Simulation summary

crystal; space group; case; method; volume [Å³ per atom]; observed
rhombohedral ScY3O6; #148; -; LAK; 14; -
trigonal SiC; #156; (11-20) in-plane biaxial strain of +2%; PBEsol; 11; unstrained SiC (R3m): volume 10.36 Å³/atom (diffraction)
ZrTiO4; Pmmm; -2.4% uniaxial strain along [010]; PBEsol; 11; -
rhombohedral Al3GaBP5; #160; (10-10) in-plane biaxial strain of -0.5%; r2SCAN; 19; -
tetragonal S; #136; under 4 GPa; rev-vdW-DF2; 20; S (Fddd) at ambient pressure: volume 25.52 Å³/atom (diffraction)
trigonal VTiZrN3; #164; P-3m1 site ordering, fraction of unlike pairs = 0%; SevenNet-0 (machine-learned potential); 10; -
cubic SrS; #221; -; AM05; 24; SrS (Fm-3m): volume 27.26 Å³/atom (diffraction)
cubic TlY3; #221; -; OFR2; 28; -